First-principles data

AM05 predicts that cubic BAs (F-43m) (at 6 GPa) has a ⟨ε∞⟩ of 9.659, a mean long-wavelength refractive index of 3.108 and a linear birefringence (e-ray index minus o-ray index) of 0.000. As measured, BAs (F-43m) at ambient pressure has a refractive index of 3.04 (at 908 nm, Fabry-Perot interference). DFT-PBEsol predicts that magnesium mercury zinc sulfide (MgHgZnS₃) (P3m1) (remark: doubtful) has a ⟨ε∞⟩ of 6.681, a direction-averaged lattice contribution to the thermal conductivity at 300 K of 2.634 W/mK, a κph(300 K) perpendicular to the c axis of 3.205 W/mK, a lattice thermal conductivity in the c direction at 300 K of 1.491 W/mK, an average κL at 300 K (isotopically pure) of 2.695 W/mK and a mean long-wavelength refractive index of 2.585.